First-principles data

compound & space group & system & experimental value & functional & volume [Å³ per atom] \\
\hline
SnPb$_{7}$Te$_{8}$ & #225 & - & - & DFT-PBEsol & 33.2 \\
Ca2Rh3Cd & R-3m & - & - & DFT-r2SCAN & 18.9 \\
AlWNb$_{2}$C$_{2}$ & #186 & - & - & N12 & 12.7 \\
RbNaSe & #129 & - & - & rMS-RPBEl & 38.4 \\
ordered Rb$_{0.75}$K$_{0.25}$H & #65 & - & - & OFR2 & 24.9 \\
ordered Ba$_{0.25}$Ca$_{0.75}$ZnGe & #12 & - & - & DFT-r2SCAN & 23.2 \\
CuBC4N4 & P-43m & -1.2% biaxial strain in the (111) plane & - & PET-OMAD-S (machine-learned potential) & 15.4 \\
Nb$_{2}$TaSb$_{3}$ & #44 & at 3 GPa & - & MACE-MPA-0 (machine-learned potential) & 21.1 \\
CuAu-ordered InCuS$_{2}$ & #115 & - & InCuS2 (I-42d): volume = 21.22 Å³/atom (diffraction) & BEEF-vdW & 22.3 \\
Zn6MgS6Se & R3m & - & - & r2SCAN+rVV10 & 20.2 \\
AlCuAuZr & #216 & - & - & EAM (force field) & 17.7 \\
NiAs-type TiSe & P63/mmc & -2% biaxial strain in the (11-20) plane & unstrained TiSe (P63/mmc): volume = 17.06 Å³/atom (diffraction) & DFT-HSE06 & 16.4 \\
4H-ZnS & P63mc & at 2.5 GPa & ZnS (4-layer polytype, P63mc) at ambient pressure: volume = 19.81 Å³/atom (diffraction) & optPBE-vdW & 19.8 \\
SnPbGe2Te6 & P312 & - & - & rVV10 & 33.7 \\
Al$_{2}$BP$_{2}$As & #119 & - & - & DFT-PBEsol & 18.0 \\
AlZrAu$_{2}$ & #123 & - & - & DFT-PBEsol & 17.3 \\
Sn$_{2}$SrSe$_{3}$ & #71 & - & - & DFT-r2SCAN & 28.7 \\
Cu$_{4}$NbMg & #216 & - & - & DFT (LDA) & 13.0 \\
ilmenite-type MgGeO$_{3}$ & - & under uniaxial strain of -1% in the [0001] direction & unstrained MgGeO3 (R-3): volume = 9.67 Å³/atom (diffraction) & DFT-r2SCAN & 9.6 \\
ordered Sn$_{0.5}$Si$_{0.5}$C & #8 & - & - & DFT-PBEsol & 13.2 \\
Ge$_{3}$Si$_{6}$C & #8 & under uniaxial strain of -1.5% in the [001] direction & - & DFT-PBEsol & 18.5 \\
ZnCo$_{4}$Sc & #216 & under uniaxial strain of +4.5% in the [111] direction & - & r2SCAN+rVV10 & 13.0 \\
NbS$_{2}$ & #194 & - & - & r2SCAN+D3(BJ) & 19.1 \\
MoV$_{6}$ & #148 & (0001) plane strained biaxially by -3% & - & r2SCAN+rVV10 & 13.3 \\
GaCd$_{2}$AgTe$_{4}$ & #121 & - & - & MS1 & 32.6 \\
In$_{2}$BaTe$_{3}$Se & #5 & - & - & MACE-MPA-0 (machine-learned potential) & 38.1 \\
ordered Mg$_{0.5}$Cd$_{0.5}$S & #115 & - & - & TPSS & 24.5 \\
AuPtScMg & #216 & - & - & optPBE-vdW & 18.0 \\
ordered AlAs$_{0.5}$Sb$_{0.5}$ & #31 & - & - & DFT-r2SCAN & 26.0 \\
PtTa & #166 & - & - & EAM (force field) & 16.4 \\
Cu$_{3}$AsS$_{4}$ & #215 & - & Cu3AsS4 (Pmn21): volume = 18.37 Å³/atom (diffraction) & DFT-r2SCAN & 18.2 \\
ZrPtAl & P63/mmc & - & - & DFT-PBEsol & 16.8 \\